BiAuS₂ (C2/c) by r2SCAN => mean atomic volume 28 Å³ per atom
HgIn₂Te₄ (P4̄2c) by r²SCAN+rVV10 => mean atomic volume 35 Å³ per atom; vs measured: HgIn2Te4 (I-4): volume 33.81 Å³/atom (diffraction)